Measurements on unstrained CoSb3 (Im-3) find a volume of 23.05 Å³/atom (diffraction). Calculations on cobalt triantimonide skutterudite (+0.5% [111] uniaxial strain) with r2SCAN yield a volume of 23 Å³/atom. With PW91, we obtain for Cd2Sn6SSe5Te2 (Pm) (on the lattice of Sn6Ge2SSe5Te2) a conduction-band effective mass of 0.33 m0. Calculations on trigonal WPtSe$_{4}$ (No. 156) with r²SCAN+rVV10 yield a volume of 22 Å³/atom. Calculations on alpha-quartz silica (No. 154) ((11$\bar{2}$0) in-plane biaxial strain of +0.75%) with non-SCC DFTB (tight binding) yield an elastic strain energy of 0.287 meV/atom and a mean biaxial stress (tension positive) of 0.514 GPa.